Computed values

HSE06 hybrid DFT gives Na2Co(H2P2O7)2·4H2O (space group P21/m) a largest sphere-integrated Co moment magnitude of 2.66 μB.

r2SCAN meta-GGA predicts that TaCo4Ga3 (space group I4/mmm) has a Ta magnetic moment of -0.13 μB and a Co magnetic moment of 0.84 μB.

r2SCAN meta-GGA predicts that YFeCoP2 (space group I-4m2) has a mean Bader effective charge Q_B of Y of 1.72 e, a mean Bader effective charge Q_B of Fe of 0.17 e, a mean Bader effective charge Q_B of Co of -0.08 e and a mean Bader effective charge Q_B of P of -0.90 e.

r²SCAN+rVV10 shifted to the HSE06 gap gives ordered Mg0.5Hg0.5Se0.5S0.5 (space group R3m) a calculated energy difference ΔE (absorption onset minus band gap) of 0.03 eV, a lowest photon energy with direct absorption coefficient α_dir ≥ 10 μm⁻¹ of 2.53 eV, a direct absorption coefficient at 589 nm of 6.6 per μm and an ideal solar cell efficiency η (thickness L = 0.5 μm, direct absorption) of 31.6 %.

r2SCAN meta-GGA predicts that BaMg2PtAl (space group P4/mmm) has a worst-axis ρ_0λ of 56.6 ×10⁻¹⁶ Ω m² and a spin polarization of the current of 49 %.

HSE06 hybrid DFT predicts that Na2ThP2 (space group P-3m1) has a calculated smallest direct gap of 2.25 eV, a calculated band gap including spin-orbit coupling of 1.94 eV and a calculated lowest direct bandgap including spin-orbit interaction of 2.20 eV.

r²SCAN+rVV10 gives KLiRuCl6 (space group P-31c) a DOS effective mass m_d* of the conduction band of 11 m_e, an effective conduction band density of states (300 K) of 8.7e+20 per cm³, an energy separation to the next conduction band of the same spin of 0.00 eV, an energy separation to the opposite-spin conduction band minimum of 1.51 eV, an effective mass of a hole (m*_h) of 11 m_e and a DOS effective mass m*_DOS (holes) of 9.7 m_e.

HSE06 hybrid DFT predicts that RuRhGaSi (space group F-43m) has a calculated band gap of 0.0 eV.

r²SCAN+rVV10 predicts that ordered CsSrSb0.5P0.5 (space group P4mm) has a valence-band separation E_v1 − E_v2 of 0.00 eV.

r²SCAN shifted to the HSE06 gap predicts that Cs2PtU3O12 (space group R-3m) has a lowest photon energy with direct absorption coefficient α_dir ≥ 1 μm⁻¹ of 3.41 eV, a calculated energy difference ΔE (absorption onset minus band gap) of 0.44 eV, a lowest photon energy with direct absorption coefficient α_dir ≥ 10 μm⁻¹ of 3.63 eV, a direct absorption coefficient at 589 nm of 0.00 per μm and an ideal solar cell efficiency η (thickness L = 0.5 μm, direct absorption) of 1.9 %.

HSE06 hybrid DFT gives AgIn5Se8 (space group C2) a calculated smallest direct gap of 1.07 eV and a calculated band gap including spin-orbit coupling of 1.04 eV. Measurements on AgIn5Se8 (P-42m) find a band gap of 1.1 eV (polycrystal, UV-vis absorption edge).

r2SCAN meta-GGA predicts that Y6PdP2Se3 (space group C2/m) has a density of electronic states at ε_F of 0.48 per eV per atom.

r2SCAN meta-GGA gives La3Rh4Al2 (space group C2/m) a mean Bader atomic volume of lanthanum of 22.3 Å³, a mean Bader atomic volume of rhodium of 25.7 Å³ and a mean Bader atomic volume of aluminum of 10.6 Å³.

r²SCAN+rVV10 predicts that NbS2 (space group P63mc) has a worst-axis ρ_0λ of 105 ×10⁻¹⁶ Ω m² and a spin polarization of the current of 39 %.

r2SCAN meta-GGA gives ordered Hf0.25Zr0.75 (space group P63/mmc) a mean Bader atomic volume of hafnium of 27.3 Å³ and a mean Bader atomic volume of zirconium of 21.8 Å³.

r2SCAN meta-GGA predicts that Mg6In2Sn (space group P42/mnm) has a CIELAB lightness of 94, an a* (CIELAB colour) of 0.00, a color parameter b* of -1 and a C* of 1.